DFT results

When SnCaTe2 (R-3m, no. 166) is calculated with r2SCAN+rVV10 (remark: without LO-TO splitting), the highest phonon wavenumber at q = 0 (without LO–TO splitting) is 186 1/cm.

We ran r²SCAN on CuK2RbSi4 (Ama2, no. 40) and found that its ΔHf is -0.10 eV per atom.

We ran r2SCAN, of the electrons alone on ordered TlI0.5Cl0.5 (Fm-3m, no. 225) and found that its linear birefringence is 0.000 and its RI is 2.421.

In experiments on SnNa2O3 (C2/c), the band gap is 4.2 eV (powder, diffuse reflectance at room temperature). We ran HSE on SnNa2O3 (C2/m, no. 12) and found that its calculated electronic band gap is 4.46 eV.

When InSb5 (P-3m1) is calculated with r2SCAN+rVV10, the net spin moment is 0.00 Bohr magnetons per atom.

When KNaAl2S4 (I-4) is calculated with HSE, the calculated electronic band gap is 4.56 eV.

When Co2UPa (P213, no. 198) is calculated with r2SCAN, from the Fermi surface, the mean plasma energy ħω_p is 2.38 eV.

We ran r2SCAN, of the electrons alone, at long wavelengths on TaNaO3 (R3m, no. 160) and found that its RI is 2.129 and its linear birefringence is 0.020.

When GaZnON (P3m1, no. 156) is calculated with r²SCAN, the ΔHf is -1.15 eV per atom.

When Ba5Ge3 (P4/ncc) is measured, the volume is 37.54 Å³/atom (298 K, diffraction). We ran r²SCAN on Ba5Ge3 (I4/mcm, no. 140) and found that its volume per atom is 38.1 Å3/atom.

We ran HSE06+D3 on Hg3HfCl6 (P-1) and found that its calculated electronic band gap is 2.61 eV.

Measurements on SbAsO3 (P21/c) find a volume of 16.33 Å³/atom (diffraction). When SbAsO3 (Pbca) is calculated with HSE06+D3, the volume per atom is 16.0 Å3/atom.